{"compound": "LiZnTiVN4", "space_group": "Pc", "method": "DFT (r2SCAN)", "volume [Å³/atom]": 11.5}
{"compound": "SnSe (tin selenide)", "space_group": "P-3m1, trigonal", "method": "hybrid DFT (HSE06)", "volume [Å³/atom]": 34.1, "experiment": "SnSe (Fm-3m): volume = 27.27 Å³/atom (diffraction)"}
{"compound": "Si3As4O12", "space_group": "P1", "method": "r2SCAN+rVV10", "volume [Å³/atom]": 14.3}
{"compound": "Hf4ReOsRh2", "space_group": "P4/mmm, tetragonal", "method": "DFT (r2SCAN)", "volume [Å³/atom]": 17.1}
{"compound": "Li3Pd2CuH9", "space_group": "P-3m1, trigonal", "method": "DFT (r2SCAN)", "volume [Å³/atom]": 8.1}
{"compound": "LaIr2Au3", "space_group": "P6/mmm, hexagonal", "method": "DFT (r2SCAN)", "volume [Å³/atom]": 19.6}
{"compound": "TaReSi4", "space_group": "P4/mmm, tetragonal", "method": "DFT (r2SCAN)", "volume [Å³/atom]": 13.6}
{"compound": "ordered Sn0.5Ge0.5O2", "space_group": "P2/c, monoclinic", "method": "DFT (r2SCAN)", "volume [Å³/atom]": 10.4}
{"compound": "ZnRuO4", "space_group": "P2/c, monoclinic", "method": "DFT (r2SCAN)", "volume [Å³/atom]": 10.6}
{"compound": "Tl3InSb2Te2Se4", "space_group": "P3m1, trigonal", "method": "DFT (r2SCAN)", "volume [Å³/atom]": 30.0}
{"compound": "KTaMoO6", "space_group": "P3", "method": "DFT (r2SCAN)", "volume [Å³/atom]": 15.6}
{"compound": "Ge4W3N9", "space_group": "P-6m2, hexagonal", "method": "DFT (r2SCAN)", "volume [Å³/atom]": 11.3}
{"compound": "Ba3RuOH6", "space_group": "P4/mbm, tetragonal", "method": "DFT (r2SCAN)", "volume [Å³/atom]": 14.4}
{"compound": "L21 Rh2MnPb", "method": "DFT (r2SCAN)", "volume [Å³/atom]": 16.1, "experiment": "volume = 15.87 Å³/atom (diffraction)"}
{"compound": "Sc4SnSb3", "space_group": "Pm-3m, cubic", "method": "r2SCAN+rVV10", "volume [Å³/atom]": 25.2}
{"compound": "ordered Rb0.25K0.75HgSbTe2.5Se0.5", "space_group": "Pm, monoclinic", "method": "DFT (r2SCAN)", "volume [Å³/atom]": 38.1}
{"compound": "CsCuO2", "space_group": "R-3, rhombohedral", "method": "r2SCAN+U", "volume [Å³/atom]": 19.6, "experiment": "CsCuO2 (Cmcm): volume = 21.59 Å³/atom (diffraction)"}
{"compound": "PdGe2", "space_group": "Fm-3m, cubic", "method": "DFT (r2SCAN)", "volume [Å³/atom]": 18.1}
{"compound": "ordered Na0.5Li0.5Ca2SbO", "space_group": "P-4m2, tetragonal", "method": "r2SCAN+rVV10", "volume [Å³/atom]": 21.7}
{"compound": "Na2Ga11O17", "space_group": "R-3m", "method": "DFT (r2SCAN)", "volume [Å³/atom]": 11.6}
{"compound": "LuOsSi3", "space_group": "I4mm", "method": "DFT (r2SCAN)", "volume [Å³/atom]": 16.8}
{"compound": "HfBeB", "space_group": "P-6m2", "method": "optB86b-vdW", "volume [Å³/atom]": 11.2}
{"compound": "Au2InAlTe4", "space_group": "I-4", "method": "DFT (r2SCAN)", "volume [Å³/atom]": 31.6}
{"compound": "Ta2NbMoCN3", "space_group": "P3m1, trigonal", "method": "DFT (r2SCAN)", "volume [Å³/atom]": 10.7}